Simulation summary

Crystal & Space group & System & Functional & Calculated E$_g$^dir [eV] & experimental value \\
\hline
wurtzite AlSb & - & (0001)-plane biaxial strain: +0.75% & PBE0 & 2.131 & unstrained AlSb (zincblende, F-43m): smallest direct gap = 2.3 eV (295 K, critical point E0, electroreflectance) \\
Tl$_2$In$_2$IClBr$_2$ & P4mm & - & PBE0 & 2.816 & - \\
SnGe3O8 & Cmmm & - & PBE0@PBE & 3.310 & - \\
orthorhombic tridymite (SiO$_2$) & C222$_1$ & - & DFT (LDA) & 6.094 & SiO2 (P42/mnm): optical gap = 8.75 eV (single crystal, 290 K, optical absorption threshold) \\
cubic perovskite SrZrO$_3$ & - & pressure: 6 GPa & DFT (PBE) & 3.670 & - \\
InGa$_3$Al$_2$N$_6$ & P3m1 & - & HSE06@PBE & 2.198 & - \\
LaYLu2O6 & Pm & -2% uniaxial strain along [100] & DFT (r2SCAN) & 4.055 & - \\
wurtzite SiGe & P63mc & - & DFT (r2SCAN) & 0.789 & - \\